{"formula": "PdNi", "sg": "R-3m", "xc": "r2SCAN", "magnetic moment [μB per atom]": 0.59}
{"formula": "NbBiAs2Cl2", "sg": "P-6m2", "xc": "PBE+D3(BJ)", "density of states within about 0.2 eV of the Fermi level [states/eV per atom]": 0.551}
{"formula": "rhombohedral Sb", "case": "+2% biaxial strain parallel to (0001)", "xc": "PBE", "volume [Å³ per atom]": 33.0, "lab value": "unstrained Sb (R-3m): volume = 30.14 Å³/atom (diffraction)"}
{"formula": "MoPbSr2O6", "sg": "Fm-3m", "xc": "HSE06@PBE", "calculated smallest direct gap [eV]": 1.590}
{"formula": "Hf8O13", "sg": "R-3", "xc": "PBE", "remark": "without LO-TO splitting", "highest zone-center phonon [cm⁻¹]": 740}
{"formula": "MnNa4K2O5", "sg": "Cmcm", "xc": "PBE+U", "formation energy [eV per atom]": -1.56}
{"formula": "Cu2AgPd", "sg": "P4/mmm", "xc": "PBEsol", "density [g/cm³]": 10.51, "mean distance to the nearest neighbour [Å]": 2.628, "lattice constant a [Å]": 3.934, "lattice constant c [Å]": 3.485, "mean distance from the Pd site to its 12 nearest neighbours [Å]": 2.679}
{"formula": "Hf2MoTi", "sg": "Fm-3m", "xc": "PET-OMat-S (machine-learned potential)", "formation energy [eV per atom]": 0.05}
{"formula": "2H-WSe2", "case": "-1.5% biaxial strain parallel to (0001)", "xc": "GFN1-xTB (tight binding)", "volume [Å³ per atom]": 18.4, "lab value": "unstrained WSe2 (P63/mmc): volume = 20.15 Å³/atom (diffraction)"}
{"formula": "trigonal Te", "case": "+1.5% biaxial strain parallel to (11-20)", "xc": "PET-MAD-S 1.6+D3(BJ) (machine-learned potential)", "remark": "without LO-TO splitting", "highest zone-center phonon [cm⁻¹]": 136, "lab value": "unstrained Te (crystalline tellurium, P3121): highest zone-centre phonon = 142 cm⁻¹ (Raman scattering)"}
{"formula": "Au4In7Bi", "sg": "Amm2", "case": "+2.4% biaxial strain in the (100) plane, other dimensions held", "xc": "PBE", "mean distance to the nearest neighbour [Å]": 2.926, "shortest distance from In to its first shell of neighbours [Å]": 2.897, "longest distance from In to its first shell of neighbours [Å]": 3.458}
{"formula": "MgBr2", "case": "2D slab", "xc": "PW91", "ionization energy [eV]": 7.47}
{"formula": "AlNb3C2", "sg": "P63/mmc", "xc": "PET-MAD-S 1.6 (machine-learned potential)", "formation energy [eV per atom]": -0.67}
{"formula": "AuCs3S", "sg": "P63/mmc", "xc": "PBE", "hole mass (harmonic mean over directions) [m_e]": 3.393}
{"formula": "ZnPbTe2", "case": "2D slab", "xc": "PBE0@PBE", "calculated band gap [eV]": 2.35}
{"formula": "Zn", "sg": "Fmmm", "xc": "PBEsol", "density [g/cm³]": 7.441, "mean distance to the nearest neighbour [Å]": 2.577, "lattice constant a [Å]": 2.577, "lattice constant b [Å]": 4.518, "lattice constant c [Å]": 5.014, "mean distance from the Zn site to its 8 nearest neighbours [Å]": 2.649, "lab value": "Zn (hcp, P63/mmc): density = 7133 kg/m³ (298 K)"}
{"formula": "CuNiHf2", "sg": "Amm2", "case": "+1.6% biaxial strain parallel to (010)", "xc": "WC", "volume [Å³ per atom]": 16.1}
{"formula": "alpha-AgF2", "sg": "Pbca", "case": "uniaxially strained by -2% along [100]", "xc": "r²SCAN+D3(BJ)", "longest distance from F to its first shell of neighbours [Å]": 2.091, "mean transverse strain [%]": 0.866}
{"formula": "TiHfGe2Si2", "sg": "F222", "xc": "MACE-MPA-0 (machine-learned potential)", "shear modulus (Hill average) [GPa]": 90.36, "Young's modulus (Hill average) [GPa]": 222.6}
{"formula": "ordered SnS0.5Se0.5", "case": "2D slab", "xc": "HSE06", "electron affinity [eV]": 3.09}
{"formula": "Fe7Co", "sg": "P2/m", "xc": "PBE", "lattice constant a [Å]": 2.462, "lattice constant b [Å]": 4.012, "lattice constant c [Å]": 9.327, "density [g/cm³]": 8.141, "mean distance to the nearest neighbour [Å]": 2.455, "β of the conventional cell [°]": 95.10}
{"formula": "FeSi-type CoSi", "case": "under an applied pressure of 8 GPa", "xc": "PET-MAD-S 1.6 (machine-learned potential)", "volume [Å³ per atom]": 10.1}
{"formula": "ordered In0.5Al0.5N", "sg": "P3m1", "case": "+1% biaxial strain parallel to (0001)", "xc": "PBE", "hole mass (harmonic mean over directions) [m_e]": 0.389, "energy relative to the unstrained cell [meV/atom]": 2.460, "mean in-plane stress, positive in tension [GPa]": 2.918}
{"formula": "BaYCu2O5", "sg": "P4/mmm", "xc": "PBE", "density of states within about 0.2 eV of the Fermi level [states/eV per atom]": 0.484}